DFT results

HfZr3O8 (space group P-42m, tetragonal) (+1% biaxial strain in the (001) plane) was studied in PET-OMat-S (machine-learned potential), where its energy relative to the unstrained cell equals 3.812 meV/atom and its mean in-plane stress, positive in tension equals 5.223 GPa.

Within DFT-PBEsol, ZnHgSeTe (space group R3m, rhombohedral) (-3% biaxial strain in the (10-10) plane) is found to have a lattice constant c of 20.70 Å, a density of 7.118 g/cm³, a mean distance to the nearest neighbour of 2.559 Å, a shortest distance from Zn to its first shell of neighbours of 2.520 Å, a longest distance from Zn to its first shell of neighbours of 2.597 Å and a strain normal to the (10-10) plane of 3.352 %.

Within DFT-PBE, LaLuAl2O6 (space group P4/mmm, tetragonal) is found to have a lattice constant a of 5.304 Å, a lattice constant c of 3.733 Å, a density of 7.336 g/cm³, a mean distance to the nearest neighbour of 2.023 Å, a shortest distance from La to its first shell of neighbours of 2.652 Å and a longest distance from La to its first shell of neighbours of 2.680 Å.

Within HSE06@PBE, Sr2InNbO6 (space group Fm-3m, cubic) is found to have a calculated smallest direct gap of 5.707 eV.

AuScSe2 (space group P3m1, trigonal) was studied in SevenNet-0 (machine-learned potential) (remark: doubtful: it relaxed to a cell whose proportions differ from the given one's by over 8%; without LO-TO splitting), where its highest zone-center phonon equals 268 cm⁻¹.

GeTi3O8 (space group P2/m, monoclinic) was studied in DFT-r2SCAN, where its hole mass (harmonic mean over directions) equals 1.931 m_e.

SnSiO4 (space group C2, monoclinic) was studied in revPBE (remark: doubtful), where its hole mass (harmonic mean over directions) equals 6.551 m_e.

Ba3HfTi2O9 (space group P4/mmm) (+2.25% shear strain between [100] and [001]) was studied in SevenNet-l3i5 (machine-learned potential), where its energy relative to the unstrained cell equals 2.190 meV/atom and its shear stress equals 2.283 GPa.

ZrPtSi (space group P42/mmc) was studied in SevenNet-0 (machine-learned potential), where its volume equals 19.6 Å³ per atom. When ZrPtSi (Pnma) is measured, the volume is 16.17 Å³/atom (295 K, diffraction).

hexagonal ZnSe (-2% biaxial strain in the (0001) plane) was studied in Stillinger-Weber (force field), where its volume equals 22.2 Å³ per atom. Experimentally, unstrained ZnSe (P63mc) has a volume of 22.39 Å³/atom (diffraction).

InAlN2 (space group P3m1) (+1.5% biaxial strain in the (0001) plane) was studied in r²SCAN+D3(BJ), where its static dielectric constant equals 10.3.

AlB5N6 (space group Cm, monoclinic) (-3.6% biaxial strain in the (100) plane) was studied in DFT (LDA), where its volume equals 6.1 Å³ per atom.

CoTi (space group Pm-3m) was studied in DFT (LDA), where its density of states within about 0.2 eV of the Fermi level equals 1.349 states/eV per atom, its mean Fermi velocity equals 3.194 10⁵ m/s and its largest spin moment on one atom equals 0.000 μB.

Within MACE-MPA-0 (machine-learned potential), SbGaAs2 (space group Cm, monoclinic) (remark: without LO-TO splitting) is found to have a highest zone-center phonon of 240 cm⁻¹.

BiSbS2I2 (space group Pmn21, orthorhombic) (+0.5% uniaxial strain along [100]) was studied in PBE+D3(BJ), where its energy relative to the unstrained cell equals 0.110 meV/atom and its uniaxial stress, positive in tension equals 0.238 GPa.

InGa3N4 (space group Cm, monoclinic) (+0.5% biaxial strain in the (100) plane) was studied in DFT (LDA), where its calculated band gap equals 0.80 eV. As measured, In0.25Ga0.75N (alloy, wurtzite, P63mc) has a band gap of 2.71 eV (film, spectroscopic ellipsometry).